1. zinc-blende BeS (F-43m), +1% biaxial strain in the (110) plane: DFT (r2SCAN) calculated smallest direct gap 6.076 eV
2. MgCd₂Hg₂Te₅ (R3m), +1% isotropic strain within the (0001) plane: MVS calculated smallest direct gap 1.619 eV
3. SnHg₄Se₄Te (I4̄m2): HISS (remark: doubtful) calculated smallest direct gap 0.688 eV
4. Ag₂SiTe₃ (C2/c): AK13 calculated smallest direct gap 0.460 eV
5. CdInAsS (R3m), [0001] axis strained uniaxially by +1.5%: B3PW91 calculated smallest direct gap 0.980 eV
6. Ga3AlN4 (I-42m), +2.4% biaxial strain in the (001) plane: PBEsol+D3(BJ) calculated smallest direct gap 2.037 eV; vs experiment: Ga3AlN4 (alloy, P63mc): band gap = 3.95 eV (film, 106 nm, 300 K, spectroscopic ellipsometry)
7. CsRb₂At₃ (P3̄m1), +1% (0001) biaxial strain, out-of-plane dimension fixed: LDA (VWN) calculated smallest direct gap 2.731 eV
8. GeSi₉ (R3m): DFT (LDA) calculated smallest direct gap 1.285 eV
9. AlB₄N₅ (I4̄m2): GFN1-xTB (tight binding) calculated smallest direct gap 2.217 eV
10. In₅P₃AsSb (Cm), +1.5% isotropic strain within the (001) plane: SCAN+rVV10 (remark: doubtful: the gap is so narrow that the bands may be crossed or inverted) calculated smallest direct gap 0.058 eV
11. Li2B2STe2Se (C2): TPSSh calculated smallest direct gap 2.169 eV
12. Sr₃La₂O₅Te (P4/mmm): evGW0@PBEsol calculated smallest direct gap 2.235 eV, median energy of the optical transitions 7.285 eV
13. B2NP (Pmn21), +1.8% shear strain between [100] and [010]: evGW0@r2SCAN calculated smallest direct gap 1.754 eV
14. CsHO (Cmc2₁): AK13 calculated smallest direct gap 6.212 eV
15. Cs₅AgCl₄ (I4/mmm), [001] axis strained uniaxially by -0.8%: r2SCAN+SOC calculated smallest direct gap 1.669 eV
16. Li₆SbO₅I (F4̄3m), at the lattice parameters of Li₆PO₅I: r2SCAN+D3(BJ)-ATM calculated smallest direct gap 3.290 eV
17. K2SrMgP2 (P-4m2): DFT-PBEsol calculated smallest direct gap 1.355 eV
18. BaSnO₃ (R3̄c), at the lattice parameters of PbSnO₃: DFT-PBEsol calculated smallest direct gap 1.391 eV; vs experiment: unstrained BaSnO3 (cubic perovskite, Pm-3m): smallest direct gap = 3.57 eV (single crystal, 300 K, STEM-EELS)
19. Ba₄PbO₅ (I4): hybrid DFT (HSE06) calculated smallest direct gap 3.745 eV
20. SeOF2 (Pca21): DD-RSH-CAM calculated smallest direct gap 8.163 eV
21. LaHI₂ (R3m): HSE06+D3 calculated smallest direct gap 4.132 eV
22. MgSnPAs (R3m): hybrid DFT (HSE06) calculated smallest direct gap 0.439 eV, hole mass (harmonic mean over directions) 0.202 m_e
23. Sr₂ScTaO₆ (R3̄): hybrid DFT (HSE06) calculated smallest direct gap 5.247 eV, hole mass (harmonic mean over directions) 2.920 m_e
24. NaYRuH₆ (F4̄3m), -1.6% isotropic strain within the (111) plane: hybrid DFT (HSE06) calculated smallest direct gap 4.024 eV
25. Mg₃AlGaSe₆ (R3m): rMS-RPBEl calculated smallest direct gap 0.252 eV
26. Li₂LaAlO₄ (I4̄2m): HSEsol calculated smallest direct gap 6.614 eV
27. Cu₂CdGeS₂Se₂ (Fmm2), -2.4% isotropic strain within the (001) plane: DFT (LDA) (remark: doubtful: the gap is so narrow that the bands may be crossed or inverted) calculated smallest direct gap 0.133 eV
28. CdCN₂ (I4̄2d): GAM calculated smallest direct gap 2.784 eV
29. InS (R3̄m), +3% shear deformation between [112̄0] and [0001]: rVV10 calculated smallest direct gap 0.320 eV; vs experiment: unstrained InS (orthorhombic, Pnnm): smallest direct gap = 2.58 eV (single crystal, 10 K, optical absorption)
30. double perovskite Sr2AlTaO6 (Fm-3m), +2.4% uniaxial strain along [001]: DFT (r2SCAN) calculated smallest direct gap 4.065 eV
31. Li3H3P2 (Pm): hybrid DFT (HSE06) calculated smallest direct gap 2.719 eV
32. Sr₂CdO₃ (Imm2), +2.4% (001) biaxial strain, out-of-plane dimension fixed: DSH calculated smallest direct gap 4.080 eV